Calculated properties

| formula | symmetry | system | functional | remark | highest optical phonon frequency at Γ [1/cm] | experiment |
|---|---|---|---|---|---|---|
| zirconium germanate | #109 | in the unit cell of ZrPbO4 | DFT (r2SCAN) | without LO-TO splitting | 634 | unstrained ZrGeO4 (I41/a): highest zone-centre phonon 802 cm⁻¹ (powder, Raman spectroscopy) |
| TiRhAs | #189 | - | hybrid DFT (HSE06) | without LO-TO splitting | 284 | - |
| Fe2CoPd2Ni | P4mm | - | DFT (PBEsol) | without LO-TO splitting | 262 | - |
| Cd2InBiO6 | #146 | - | PBE0+SOC | without LO-TO splitting | 650 | - |
| Pb3SnS4 | R-3m | at 4 GPa | DFT (r2SCAN) | without LO-TO splitting | 253 | - |
| beryllium selenide | #129 | - | HSE06+D3 | without LO-TO splitting | 634 | BeSe (F-43m): highest zone-centre phonon 501 cm⁻¹ (film, Raman scattering) |
| kotulskite (PdTe) | P63/mmc | -2.4% biaxial strain in the (10-10) plane | DFT (PBEsol) | without LO-TO splitting | 213 | - |
| Mo3Pt | #10 | - | HSE12s | without LO-TO splitting | 244 | - |
| ordered VS1.5Se0.5 | #6 | - | r2SCAN+rVV10 | without LO-TO splitting | 402 | - |
| Zr2CS | R3m | - | PET-OMat-S (machine-learned potential) | without LO-TO splitting | 571 | - |
| RbKCd2As2 | #164 | in the unit cell of RbKCd2P2 | PET-OMAD-S (machine-learned potential) | without LO-TO splitting | 233 | - |
| AlGaP2O8 | #5 | - | DFT (PBEsol) | without LO-TO splitting | 1186 | - |
| Li3Cl2At | Imm2 | - | HISS | without LO-TO splitting | 382 | - |
| monoclinic Ga2S3 | Cc | -1% uniaxial strain along [010] | DFT (r2SCAN) | without LO-TO splitting | 406 | unstrained Ga2S3 (Cc): highest zone-centre phonon 407 cm⁻¹ (powder, Raman scattering) |
| 3R-TaSe2 | R3m | at 4 GPa | rVV10 | without LO-TO splitting | 246 | - |
| Ag2GeS3 | Cc | +0.5% biaxial strain in the (010) plane | DFT (r2SCAN) | without LO-TO splitting | 413 | - |
| indium oxide | #194 | at 2 GPa | DFT (r2SCAN) | without LO-TO splitting | 626 | In2O3 (cubic bixbyite, Ia-3) at ambient pressure: highest zone-centre phonon 628 cm⁻¹ (powder, 300 K, Raman scattering) |
| YNbN2 | #166 | - | PET-OMAD-S (machine-learned potential) | without LO-TO splitting | 554 | - |
| VPt3 | Pm-3m | +2% uniaxial strain along [111] | hybrid DFT (HSE06) | without LO-TO splitting | 203 | - |
| Sc3As2S | #71 | at 5 GPa | DFT (PBEsol) | without LO-TO splitting | 320 | - |
| RbAu3Si | #160 | +1.5% (11-20) biaxial strain | N12 | without LO-TO splitting | 284 | - |
| ordered Mg0.75Zn0.25Se | #38 | +2% biaxial strain in (010), no Poisson relaxation | DFT (r2SCAN) | without LO-TO splitting | 300 | - |
| MgLu2O4 | #227 | - | DFT (PBEsol) | without LO-TO splitting | 573 | - |
| InB4N5 | I-4m2 | - | hybrid DFT (HSE06) | without LO-TO splitting | 1184 | - |
| BeMgSe2 | #115 | - | r2SCAN+D4 | without LO-TO splitting | 512 | - |
| Ba3Bi2O5Se | #123 | in the unit cell of Ba3In2O5Se | DFT (PBEsol) | without LO-TO splitting | 539 | - |
| Ba2OsBiO6 | #148 | at 3 GPa | SevenNet-l3i5+D3(BJ) (machine-learned potential) | not the ground state; without LO-TO splitting | 724 | - |
| Sr3PdAs4 | #71 | - | DFT (PBEsol) | without LO-TO splitting | 241 | - |
| SrErIr4 | F-43m | - | PET-OMat-S (machine-learned potential) | without LO-TO splitting | 201 | - |
| barium disilicide | #191 | uniaxially strained by -1% along [11-20] | DFT (r2SCAN) | without LO-TO splitting | 432 | BaSi2 (orthorhombic, Pnma): highest zone-centre phonon 486 cm⁻¹ (film, Raman microscopy) |
| In2AlBi3 | #8 | in the unit cell of In2AlSb3 | DFT (PBEsol) | without LO-TO splitting | 234 | - |
| Ba2Au | #164 | +4.5% shear, axes [11-20] and [0001] | DFT (r2SCAN) | without LO-TO splitting | 85 | - |